DFT results

formula; symmetry; system; functional; remark; result; expt.
Pd4Pt2Y2B; I4/mmm, #139; -; r2SCAN meta-GGA; -; formation energy from the elements -0.97 eV per atom; -
ordered In1.5Al0.5Se3; Cm, #8; P-on-Se substitution (P_Se) (site 2 of 6), sublattice concentration 1/18; DFT-LDA; -; "cell spin magnetic moment 1 μB; largest local magnetic moment (spin contribution) 0.715 μB"; -
TiTa4Hf3Si4; Amm2, #38; -; r2SCAN meta-GGA; -; atomic volume 16.8 Å³ per atom; -
Co3Fe5B4; Cm, #8; Ni-on-Fe substitution (Ni_Fe) (site 4 of 5), sublattice concentration 1/15; DFT (PBEsol); -; substitution energy E_sub 0.25 eV; -
Sc5Co4Ga; P4/mmm; (110) surface, 4.4 Å film; HSE06 hybrid DFT; -; "near-Fermi-level density of states (DOS, window half-width ≈ 0.2 eV) 0.424 states/eV per atom; spin polarization P close to the Fermi level -28.97 %; largest local magnetic moment (spin contribution) 1.769 μB"; -
HgZnS2; -; (11-20) film, about 8 Å thick (on the ordered crystal's own axes), with Se for the outermost S; DFT (PBEsol); -; calculated electronic band gap 1.38 eV; -
NbCo6Al5; Cmmm; (010) surface, 6.1 Å film; HSE06 hybrid DFT; -; "near-Fermi-level density of states (DOS, window half-width ≈ 0.2 eV) 0.261 states/eV per atom; spin polarization P close to the Fermi level -4.62 %"; -
ZrGe2N4; R3m, #160; -; HSE06 hybrid DFT; -; "calculated width of the largest electronic gap close to EF 2.072 eV; calculated E_gap (HOMO-LUMO) 2.072 eV"; -
Cu3Ag3P2S8; P1, #1; Zn-on-Cu substitution (Zn_Cu) (site 2 of 3), sublattice concentration 1/6; GW (G0W0 from r2SCAN); doubtful; calculated width of the largest electronic gap close to EF 0.720 eV; undoped Ag1.5Cu1.5PS4 (alloy, Pmn21): band gap 2.37 eV (diffuse reflectance)
Pd6Pt2V; Fmmm, #69; -; r2SCAN meta-GGA; -; "lattice parameter a 3.867 Å; cell parameter along the b axis 11.68 Å; c lattice constant 11.72 Å; mass per unit volume 13.55 g/cc; mean nearest-neighbour distance 2.693 Å; min. internuclear distance 2.670 Å"; -
Cu5Ag4Co3; P3m1, #156; Cd-on-Cu substitution (Cd_Cu) (site 2 of 5), 5% Cd substitution; r2SCAN meta-GGA; -; "near-Fermi-level density of states (DOS, window half-width ≈ 0.4 eV) 0.462 states/eV per atom; spin polarization P close to the Fermi level -43.37 %; cell spin magnetic moment 22.45 μB; largest local magnetic moment (spin contribution) 2.066 μB"; -
GaCu2AuMg4; C2/m, #12; -; HSE06 hybrid DFT; -; near-Fermi-level density of states (DOS, window half-width ≈ 0.4 eV) 0.252 states/eV per atom; -
Br4ICl3; Imm2, #44; -; r2SCAN+D3(BJ); -; "arithmetic mean of the Voigt and Reuss shear moduli 5.77 GPa; E_VRH 14.79 GPa; enthalpy of mixing ΔH_mix from the Cmcm end members BrCl and BrI -17.46 meV atom⁻¹; Poisson's ratio νH in the Hill approximation 0.281"; -
CuAgAl2STe3; P1; -; HSE06 hybrid DFT; -; calculated electronic band gap 2.10 eV; -
CuPd2Sc; I4/mmm, #139; (100)-oriented surface, d_slab = 8.0 Å; HSE06 hybrid DFT; doubtful; near-Fermi-level density of states (DOS, window half-width ≈ 0.2 eV) 0.370 states/eV per atom; -
Y2SSeH2; P-3m1, #164; (11-20)-oriented surface, d_slab = 5.6 Å; HISS; -; ionization energy 5.69 eV; -
PbSr2Ge2; Cmmm, #65; -; vdW-DF2; -; near-Fermi-level density of states (DOS, window half-width ≈ 0.4 eV) 0.391 states/eV per atom; -
In3Y3SeS5; Cm, #8; -; DFT-LDA; doubtful: it includes the strain energy of another functional's geometry; enthalpy of mixing ΔH_mix from the R3m end members YInSe2 and YInS2 0.527 meV atom⁻¹; -
Nb6CP2; C2/m, #12; neutral Nb vacancy (V_Nb) (15-fold site), calculated in a cell of 27 atoms; r2SCAN meta-GGA; -; maximum atomic displacement in the host lattice 0.176 Å; -
La4SbAs2Te; P2/m, #10; neutral La vacancy (V_La) (next to 3 As, 1 Sb and 2 Te), calculated in a cell of 32 atoms; r2SCAN meta-GGA; -; near-Fermi-level density of states (DOS, window half-width ≈ 0.4 eV) 0.169 states/eV per atom; -
Pb7S5Se2; P-1, #2; neutral Se vacancy (V_Se), 28 atoms per supercell, pure elements as reference; DFT-LDA; doubtful: it includes the strain energy of another functional's geometry; formation enthalpy 2.42 eV; -
AgAuScY; P4mm, #99; (110)-oriented surface, d_slab = 7.3 Å; TM; doubtful: it includes the strain energy of another functional's geometry; γ_surf 1.33 J/m^2; -
Zr3Hf3CN5; Pmm2, #25; O-on-N substitution (O_N) (site 3 of 5), sublattice concentration 1/10; r2SCAN meta-GGA; -; "lattice parameter a 3.238 Å; cell parameter along the b axis 4.571 Å; c lattice constant 9.725 Å; average nearest-neighbor distance at the 6-coordinate dopant site 2.365 Å; ΔV_atom/V_atom 0.094 %"; -
Ba4BO7; P1, #1; dopants on mutually distant sites; DFT (PBEsol); -; "cell spin magnetic moment 1.926 μB; largest local magnetic moment (spin contribution) 0.073 μB"; -